First-principles data

Within HSE, Hg$_{2}$Zn$_{4}$Se$_{3}$Te$_{3}$ (P3m1, #156) is found to have a calculated bandgap energy of 0.3 eV.

CaMnCO$_{4}$ (Ccc2, #37) was studied in PBE+U, where its atomic volume equals 15 Å3/atom.

Within GW (G0W0@PBEsol), ordered Zr$_{0.5}$Ti$_{0.5}$O$_{2}$ (Cmmm, #65) (+2% biaxial strain in the (001) plane, other dimensions held) is found to have a calculated bandgap energy of 3.4 eV. Experimentally, unstrained Zr0.5Ti0.5O2 (alloy, Pbcn) has a band gap of 3.65 eV (diffuse reflectance at room temperature).

wurtzite aluminium nitride (P6$_{3}$mc, #186) was studied in PET-OMAD-S+D3(BJ) (machine-learned potential), where its E$_{f}$ equals -1.6 eV atom⁻¹. In the lab, it shows a formation enthalpy of -76.5 kcal/mol (298 K).

Within MACE-MPA-0 (machine-learned potential), ZrTaN2 (P-6m2) is found to have a lowest ω$_{opt}$(Γ) (< 0 if imaginary) of 136.7 cm-1.

Within r²SCAN, Th2SbN2 (I4/mmm) (-3% biaxial strain in the (001) plane) is found to have a cell length a of 3.930 Å, a c lattice constant of 14.23 Å, a crystallographic density D$_{x}$ of 9.275 g/cm^3, a mean nearest-neighbour distance of 2.573 Å, a shortest center-to-vertex distance in the Sb coordination polyhedron of 3.639 Å and a longest Sb bond length in the first coordination shell of 4.064 Å. Experimentally, unstrained Th2SbN2 ((Na0.25Bi0.75)2O2Cl type, I4/mmm) has a density of 9.17 g/cm³ (X-ray density). Experimentally, unstrained Th2SbN2 (I4/mmm) has a = 4.049, c = 13.57 Å (X-ray diffraction).

Within WC, Pb2SSe (P4/mmm) (+2% uniaxial strain along [001]) is found to have an E(ε) − E(0) of 4.465 meV per atom and a uniaxial tensile stress (negative in compression) of 2.513 GPa.

titanium indium nitride (TiInN$_{2}$) (C2/m, #12) (-0.5% uniaxial strain along [010]) was studied in GGA-PBE, where its longest In bond length in the first coordination shell equals 2.400 Å and its average transverse strain equals 0.153 %.

strontium calcium fluoride (SrCa$_{2}$F$_{6}$) (I4/mmm, #139) (+2% biaxial strain in the (001) plane) was studied in GGA-PBE, where its lowest ω$_{opt}$(Γ) (< 0 if imaginary) equals 82.67 cm-1, its average ε$_{∞}$ equals 2.235, its directionally averaged long-wavelength refractive index equals 1.495 and its birefringence (n$_{e}$ − n$_{o}$) equals -0.009.

bismuth triselenide (Pnma, #62) (-4.5% biaxial strain in the (010) plane, other dimensions held) was studied in LDA (remark: doubtful), where its orientationally averaged effective hole mass (harmonic average) equals 0.640 m_e. When unstrained Bi2Se3 (R-3m) is measured, the hole mass is 0.12 m_e.

In$_{3}$AlPSb$_{3}$ (R3m, #160) was studied in PET-OMat-S (machine-learned potential), where its incompressibility equals 52 GPa.

Within SevenNet-0 (machine-learned potential), platinum nickel silicide (PtNiSi) (F$\bar{4}$3m, #216) (-1.5% biaxial strain in the (110) plane) is found to have an E(ε) − E(0) of 3.327 meV per atom and an average in-plane normal stress (+ tensile, − compressive) of -2.655 GPa.

Within GGA-PBE, a sheet of SnHfZr2Te8 is found to have a work function of 5.2 eV.

Within rev-vdW-DF2, WMoSe4 (P-3m1) is found to have a calculated bandgap energy of 0.8 eV. Experimentally, Mo0.5W0.5Se2 (monolayer, P63/mmc) has an optical gap of 1.57 eV (monolayer, 300 K, photoluminescence).

MoTi$_{2}$C$_{2}$Si (P$\bar{6}$m2, #187) was studied in GGA-PBE (remark: doubtful: the average over energy may be far from the value at the Fermi level itself, and can even change the other way), where its density of electronic states g(E) within roughly 0.4 eV on either side of the Fermi level equals 0.432 states/eV per atom.

Within SevenNet-0 (machine-learned potential), LuZnTlC2 (P-4m2) is found to have a lowest ω$_{opt}$(Γ) (< 0 if imaginary) of 33.52 cm-1.

Within GGA-PBEsol, zinc hafnium tin oxide (Zn$_{2}$HfSnO$_{6}$) (R3, #146) is found to have a m$_{e}$* of 0.29 m_e.

Within r²SCAN, a 2D sheet of HfTe$_{2}$I$_{2}$ is found to have a mean nearest-neighbour distance of 2.843 Å, a height difference Δz between the highest and lowest atoms of 4.738 Å, a cell length a of 7.442 Å, a lattice parameter b of 13.41 Å and a mean distance between the hafnium site and the 8 closest atoms of 2.999 Å.

Within r²SCAN, bcc elemental iron is found to have an atomic volume of 12 Å3/atom. When it is measured, the volume is 11.76 Å³/atom (298 K, diffraction).

titanium manganese oxide (TiMnO$_{4}$) (Cmmm, #65) was studied in GGA-PBEsol, where its crystallographic density D$_{x}$ equals 4.732 g/cm^3, its mean nearest-neighbour distance equals 1.896 Å, its cell length a equals 6.327 Å, its lattice parameter b equals 6.384 Å, its c lattice constant equals 2.898 Å and its mean distance between the titanium site and the 6 closest atoms equals 1.946 Å.

ruthenium silicide (Ru$_{2}$Si) (Pnma, #62) was studied in r²SCAN (remark: doubtful: it includes the strain energy of another functional's geometry), where its E$_{f}$ equals -0.4 eV atom⁻¹.

TaMoS2Te2 (P-6m2) (+1.6% uniaxial strain along [0001]) was studied in SCAN, where its density of electronic states g(E) within roughly 0.2 eV on either side of the Fermi level equals 0.672 states/eV per atom.

sodium cadmium phosphide (NaCdP) (P6$_{3}$mc, #186) was studied in HSE06@PBE, where its calculated bandgap energy equals 0.8 eV.

InAlPSb (P$\bar{4}$m2, #115) was studied in PBEsol+D3(BJ) (remark: doubtful: the gap is so narrow that the bands may be inverted), where its m$_{e}$* equals 0.06 m_e.